{"compound": "ordered AlP0.75As0.25", "space_group": "#160", "system": "at 4 GPa", "method": "GFN1-xTB (tight binding)", "volume [Å³/atom]": 20.4}
{"compound": "Ti2MoB6", "space_group": "#191", "method": "PBEsol", "remark": "without LO-TO splitting", "highest zone-center phonon [cm-1]": 927}
{"compound": "4H-SnS2", "space_group": "P63mc", "system": "+4.5% biaxial strain in the (0001) plane", "method": "GW (G₀W₀@PBE)", "computed smallest direct gap [eV]": 1.554, "expt.": "unstrained SnS2 (P-3m1): smallest direct gap 2.88 eV (optical measurement)"}
{"compound": "PbGe3", "space_group": "#160", "method": "optB86b-vdW", "volume [Å³/atom]": 28.4}
{"compound": "Ru2Si", "space_group": "I4/mmm", "system": "on the lattice of Pt2Si", "method": "r2SCAN+rVV10", "density of states within about 0.2 eV of the Fermi level [states/eV per atom]": 1.173, "mean Fermi velocity [10⁵ m/s]": 4.726}
{"compound": "Si7C", "space_group": "#115", "system": "+1% biaxial strain in the (001) plane", "method": "CHGNet 0.3.0 (machine-learned potential)", "remark": "doubtful: it relaxed to a cell whose proportions differ from the given one's by over 8%", "energy relative to the unstrained cell [meV/atom]": 0.447, "mean in-plane stress, positive in tension [GPa]": 0.446}
{"compound": "BaCaOS", "space_group": "#186", "method": "PBEsol+U", "shear modulus (Hill average) [GPa]": 19.05, "Young's modulus (Hill average) [GPa]": 50.99, "elastic constant C11 [GPa]": 77.35, "elastic constant C12 [GPa]": 41.08, "elastic constant C13 [GPa]": 43.08}
{"compound": "GaBP2", "space_group": "#115", "system": "at 8 GPa", "method": "HSE06", "computed band gap [eV]": 0.92}
{"compound": "Na4Au2PAs", "space_group": "#38", "method": "PBEsol", "bulk modulus [GPa]": 35}
{"compound": "NbTaCo", "space_group": "#74", "method": "r2SCAN", "remark": "doubtful: a missing or small moment may come from starting with too little spin, or none", "formation energy [eV/atom]": 0.03}
{"compound": "MgTaAu2", "space_group": "#139", "method": "PBEsol", "lowest optical phonon at the zone centre (negative if imaginary) [cm⁻¹]": 81.91, "electron-phonon coupling constant λ": 0.690, "electrons' mean free path at 300 K [nm]": 3.371}
{"compound": "Pt3Rh", "space_group": "#221", "system": "at 6 GPa", "method": "SCAN", "volume [Å³/atom]": 14.2}
{"compound": "ordered Cs0.5K0.5H", "space_group": "#160", "method": "PBEsol", "lowest optical phonon at the zone centre (negative if imaginary) [cm⁻¹]": 57.63, "mean electronic relative permittivity": 3.176, "long-wavelength refractive index (mean over directions)": 1.782, "birefringence (extraordinary less ordinary index)": 0.034}
{"compound": "BaAgSn3", "space_group": "I4mm", "method": "r2SCAN", "formation energy [eV/atom]": -0.44}
{"compound": "ordered MgSe0.25Te0.75", "space_group": "#160", "system": "-1.6% biaxial strain in the (0001) plane", "method": "mBJ", "computed smallest direct gap [eV]": 3.008}
{"compound": "Y2Zn6Mg", "space_group": "#164", "method": "r2SCAN", "density [g/cm³]": 5.867, "mean distance to the nearest neighbour [Å]": 2.700, "lattice constant a [Å]": 5.788, "lattice constant c [Å]": 5.798, "mean distance from the Mg site to its 6 nearest neighbours [Å]": 2.714}